DFT results

C14H14Cl2N2O4Pt (space group C2/c)
functional: HSE06+D3
d_min(N–first shell): 1.341 angstrom
longest N–neighbour distance in the first coordination sphere: 1.342 angstrom

LiBSe2 (space group No. 122)
functional: DFT-PBEsol
electron band mass: 0.40 mₑ

Na3Cu3As2Se2S6 (space group No. 1)
functional: B3LYP
computed minimum direct band gap: 2.157 eV

ZnTe (space group No. 186), initial structure: P63mc, variant 1
functional: bond-order (force field)
cell volume per atom: 27 Å³ per atom
observed: ZnTe (F-43m): volume = 28.08 Å³/atom (diffraction)

AlCo3 (space group Pm-3m), spins 120° order
functional: WC
magnetization M: 0.0 μB per atom

AsSb (space group No. 11)
functional: HSE12s
density of states within about 0.2 eV of the Fermi energy: 0.131 states/eV per atom

Ti2InAl (space group No. 123), biaxially strained by -1.6% in the (100) plane
functional: DFT-r2SCAN
cell volume per atom: 17 Å³ per atom

Sr2AuAsO6 (space group No. 12), biaxially strained by +1.5% in the (010) plane
functional: DSH
computed E_gap: 4.3 eV